Calculations on Mg3Zn3STe5 in P3m1 with PET-OMat-S+D3(BJ) (machine-learned potential) yield a shear modulus (Hill average) of 16.13 GPa, a Young's modulus (Hill average) of 43.27 GPa, an elastic constant C11 of 69.76 GPa, an elastic constant C12 of 38.40 GPa, an elastic constant C13 of 27.85 GPa and an elastic constant C33 of 81.79 GPa.
With DFT-PBEsol, we obtain for TlCl in Fm-3m a shear modulus (Hill average) of 7.89 GPa, a Young's modulus (Hill average) of 21.29 GPa, an elastic constant C11 of 51.59 GPa, an elastic constant C12 of 9.57 GPa and an elastic constant C44 of 3.51 GPa. In experiments on TlCl (Pm-3m), the shear modulus is 9.3 GPa and the Young's modulus is 25 GPa.
Calculations on IrCu in P-6m2 with PET-OMat-S (machine-learned potential) yield a shear modulus (Hill average) of 79.85 GPa, a Young's modulus (Hill average) of 213.9 GPa, an elastic constant C11 of 400.4 GPa, an elastic constant C12 of 192.5 GPa, an elastic constant C13 of 124.1 GPa and an elastic constant C33 of 337.2 GPa.
Calculations on Sc2AlN3 in C2/m with PET-OMAD-S (machine-learned potential) yield a shear modulus (Hill average) of 153.6 GPa, a Young's modulus (Hill average) of 372.1 GPa, a Poisson's ratio (Hill average) of 0.211, a longitudinal speed of sound in a polycrystal of 9.876 km/s, a transverse speed of sound in a polycrystal of 5.977 km/s and an elastic Debye temperature of 906.1 K.
With DFT-PBEsol, we obtain for Sc5GaN6 in C2/m a shear modulus (Hill average) of 147.7 GPa and a Young's modulus (Hill average) of 359.9 GPa.
With DFT-PBE, we obtain for Hg3SeTe2 in Imm2 (remark: doubtful) a shear modulus (Hill average) of 13.02 GPa, a Young's modulus (Hill average) of 34.91 GPa, a Poisson's ratio (Hill average) of 0.341, a longitudinal speed of sound in a polycrystal of 2.688 km/s, a transverse speed of sound in a polycrystal of 1.322 km/s and an elastic Debye temperature of 135.4 K.
With PET-OMat-S (machine-learned potential), we obtain for ordered Ta0.25Nb0.75P in C2/m a shear modulus (Hill average) of 56.88 GPa, a Young's modulus (Hill average) of 153.1 GPa, a Poisson's ratio (Hill average) of 0.346, a longitudinal speed of sound in a polycrystal of 5.741 km/s, a transverse speed of sound in a polycrystal of 2.786 km/s and an elastic Debye temperature of 365.9 K.
Calculations on ordered Ta0.5Nb0.5C in C2/c with PET-OMAD-S (machine-learned potential) yield a shear modulus (Hill average) of 145.0 GPa, a Young's modulus (Hill average) of 373.1 GPa, a highest zone-centre vibration of the computed cell of 686.8 cm⁻¹, an energy relative to the C2/m order of 0.092 meV/atom, a Poisson's ratio (Hill average) of 0.286 and a longitudinal speed of sound in a polycrystal of 6.563 km/s.
With DFT-PBE, we obtain for AuCu3-type ScIn3 a shear modulus (Hill average) of 21.57 GPa, a Young's modulus (Hill average) of 57.35 GPa, an elastic constant C11 of 86.46 GPa, an elastic constant C12 of 40.67 GPa, an elastic constant C44 of 20.73 GPa and a Poisson's ratio (Hill average) of 0.329.
Calculations on InGaAl8P10 in Cm with GFN1-xTB (tight binding) yield a shear modulus (Hill average) of 34.93 GPa, a Young's modulus (Hill average) of 89.74 GPa, a Poisson's ratio (Hill average) of 0.285, a Vickers hardness (empirical estimate) of 5.274 GPa, a longitudinal speed of sound in a polycrystal of 6.587 km/s and a transverse speed of sound in a polycrystal of 3.614 km/s.
With PET-OMat-S (machine-learned potential), we obtain for Zr5SiN8 in F-43m a shear modulus (Hill average) of 93.48 GPa, a Young's modulus (Hill average) of 243.7 GPa, an elastic constant C11 of 319.3 GPa, an elastic constant C12 of 149.9 GPa, an elastic constant C44 of 99.86 GPa and a Poisson's ratio (Hill average) of 0.303.
With PET-OMat-S (machine-learned potential), we obtain for ordered NiGe0.25Si0.75 in Pm a shear modulus (Hill average) of 59.05 GPa and a Young's modulus (Hill average) of 157.3 GPa.
With MACE-MPA-0 (machine-learned potential), we obtain for YLuAl2O6 in P-3m1 a shear modulus (Hill average) of 84.76 GPa, a Young's modulus (Hill average) of 218.4 GPa, an elastic constant C11 of 241.6 GPa, an elastic constant C12 of 115.8 GPa, an elastic constant C13 of 142.1 GPa and an elastic constant C33 of 273.9 GPa.
Calculations on La2FeAlO6 in P4/mmm with CHGNet 0.3.0 (machine-learned potential) yield a shear modulus (Hill average) of 80.08 GPa, a Young's modulus (Hill average) of 208.1 GPa, an elastic constant C11 of 280.2 GPa, an elastic constant C12 of 127.8 GPa, an elastic constant C13 of 119.9 GPa and an elastic constant C33 of 260.5 GPa.
Calculations on ordered CdS0.5Se0.5 in P-4m2 with Stillinger-Weber (force field) yield a shear modulus (Hill average) of 35.89 GPa, a Young's modulus (Hill average) of 89.03 GPa, an elastic constant C11 of 107.6 GPa, an elastic constant C12 of 26.49 GPa, an elastic constant C13 of 37.38 GPa and an elastic constant C33 of 96.95 GPa.
Calculations on CrVSb2 in P-3m1 with PET-OMat-S (machine-learned potential) yield a shear modulus (Hill average) of 34.94 GPa, a Young's modulus (Hill average) of 88.92 GPa, an elastic constant C11 of 88.52 GPa, an elastic constant C12 of 53.99 GPa, an elastic constant C13 of 51.56 GPa and an elastic constant C33 of 94.85 GPa.
Calculations on TiTaNb2Ni8 in R3m with PET-OMat-S (machine-learned potential) yield a shear modulus (Hill average) of 87.11 GPa, a Young's modulus (Hill average) of 227.7 GPa, an elastic constant C11 of 321.6 GPa, an elastic constant C12 of 141.1 GPa, an elastic constant C13 of 130.1 GPa and an elastic constant C33 of 322.0 GPa.
Calculations on LuGaO3 in P63cm with DFT-r2SCAN yield a shear modulus (Hill average) of 86.96 GPa, a Young's modulus (Hill average) of 225.5 GPa, an elastic constant C11 of 259.1 GPa, an elastic constant C12 of 121.1 GPa, an elastic constant C13 of 146.4 GPa and an elastic constant C33 of 341.1 GPa.
Calculations on HfW3Se8 in P1 with MACE-MPA-0 (machine-learned potential) yield a shear modulus (Hill average) of 38.45 GPa, a Young's modulus (Hill average) of 98.44 GPa, a Poisson's ratio (Hill average) of 0.280, a longitudinal speed of sound in a polycrystal of 3.687 km/s, a transverse speed of sound in a polycrystal of 2.038 km/s and an elastic Debye temperature of 247.6 K.
With rigid-ion Morse (force field), we obtain for Sc2O3 in R-3c a shear modulus (Hill average) of 99.19 GPa, a Young's modulus (Hill average) of 256.7 GPa, an elastic constant C11 of 339.5 GPa, an elastic constant C12 of 149.8 GPa, an elastic constant C13 of 146.9 GPa and an elastic constant C33 of 306.0 GPa. When Sc2O3 (Ia-3) is measured, the shear modulus is 90.5 GPa (on a polycrystal). When Sc2O3 (cubic, Ia-3) is measured, the Young's modulus is 220 GPa (293 K).
Calculations on Cd7S6Se in R3m with Stillinger-Weber (force field) yield a shear modulus (Hill average) of 39.86 GPa, a Young's modulus (Hill average) of 97.88 GPa, an elastic constant C11 of 115.8 GPa, an elastic constant C12 of 33.81 GPa, an elastic constant C13 of 30.08 GPa and an elastic constant C33 of 119.7 GPa.
Calculations on Ti2N2O in Cmc21 with MACE-MPA-0 (machine-learned potential) yield a shear modulus (Hill average) of 25.71 GPa, a Young's modulus (Hill average) of 68.60 GPa, a Poisson's ratio (Hill average) of 0.334, a longitudinal speed of sound in a polycrystal of 6.121 km/s, a transverse speed of sound in a polycrystal of 3.055 km/s and an elastic Debye temperature of 398.1 K.
With SevenNet-0 (machine-learned potential), we obtain for Rb3K3Cu2O2 in P-4m2 a shear modulus (Hill average) of 10.37 GPa, a Young's modulus (Hill average) of 26.23 GPa, an elastic constant C11 of 33.65 GPa, an elastic constant C12 of 10.96 GPa, an elastic constant C13 of 11.19 GPa and an elastic constant C33 of 33.70 GPa.
Calculations on Fe3CoPtNi in P4mm with MACE-MPA-0 (machine-learned potential) yield a shear modulus (Hill average) of 73.19 GPa, a Young's modulus (Hill average) of 193.8 GPa, an elastic constant C11 of 295.0 GPa, an elastic constant C12 of 74.07 GPa, an elastic constant C13 of 170.5 GPa and an elastic constant C33 of 239.4 GPa.
Calculations on ZnNiPCl in I-4m2 with MACE-MPA-0 (machine-learned potential) yield a shear modulus (Hill average) of 11.05 GPa, a Young's modulus (Hill average) of 31.60 GPa, an elastic constant C11 of 90.50 GPa, an elastic constant C12 of 88.28 GPa, an elastic constant C13 of 51.24 GPa and an elastic constant C33 of 114.8 GPa.
With DFT-r2SCAN, we obtain for 4H-Si in P63/mmc a shear modulus (Hill average) of 68.80 GPa, a Young's modulus (Hill average) of 167.1 GPa, an elastic constant C11 of 198.1 GPa, an elastic constant C12 of 54.57 GPa and an elastic constant C13 of 38.55 GPa. Measurements on Si (Fd-3m) find a shear modulus of 68.1 GPa (treated as isotropic solid) and a Young's modulus of 161 GPa (polycrystal, polysilicon).
Calculations on NiMgTi2O6 in R3 with rigid-ion Morse (force field) yield a shear modulus (Hill average) of 80.95 GPa, a Young's modulus (Hill average) of 209.5 GPa, an elastic constant C11 of 330.6 GPa, an elastic constant C12 of 131.0 GPa, an elastic constant C13 of 84.80 GPa and an elastic constant C33 of 277.5 GPa.
Calculations on CuZnS2 in C2/m with PET-OMat-S (machine-learned potential) yield a shear modulus (Hill average) of 20.67 GPa, a Young's modulus (Hill average) of 55.85 GPa, a Poisson's ratio (Hill average) of 0.351, a longitudinal speed of sound in a polycrystal of 4.380 km/s, a transverse speed of sound in a polycrystal of 2.098 km/s and an elastic Debye temperature of 272.8 K.
With MACE-MPA-0 (machine-learned potential), we obtain for zinc-blende GaP in F-43m a shear modulus (Hill average) of 41.22 GPa, a Young's modulus (Hill average) of 105.6 GPa, an elastic constant C11 of 120.6 GPa, an elastic constant C12 of 60.00 GPa, an elastic constant C44 of 50.65 GPa and a Poisson's ratio (Hill average) of 0.281. In experiments on it, the shear modulus is 56.5 GPa, the Young's modulus is 142 GPa, the C11 is 140.5 GPa (298 K), the C12 is 62.03 GPa, the C44 is 70.33 GPa (single crystal, 300 K) and the Poisson's ratio is 0.244 (isotropic average of measured elastic constants).
Calculations on BaSc2Si2O8 in P-3 with rigid-ion Morse (force field) (remark: doubtful: it relaxed to a cell whose proportions differ from the given one's by over 8%) yield a shear modulus (Hill average) of 23.57 GPa, a Young's modulus (Hill average) of 62.67 GPa, an elastic constant C11 of 108.7 GPa, an elastic constant C12 of 57.22 GPa, an elastic constant C13 of 38.73 GPa and an elastic constant C33 of 78.38 GPa.
With SevenNet-l3i5 (machine-learned potential), we obtain for Cu2Zn3O5 in Imm2 a shear modulus (Hill average) of 17.91 GPa, a Young's modulus (Hill average) of 51.25 GPa, a Poisson's ratio (Hill average) of 0.431, a longitudinal speed of sound in a polycrystal of 5.175 km/s, a transverse speed of sound in a polycrystal of 1.801 km/s and an elastic Debye temperature of 265.3 K.
Calculations on HfBrCl in P4/nmm with PET-OMat-S (machine-learned potential) yield a shear modulus (Hill average) of 59.12 GPa, a Young's modulus (Hill average) of 142.1 GPa, an elastic constant C11 of 152.8 GPa, an elastic constant C12 of 55.11 GPa, an elastic constant C13 of 31.23 GPa and an elastic constant C33 of 172.7 GPa.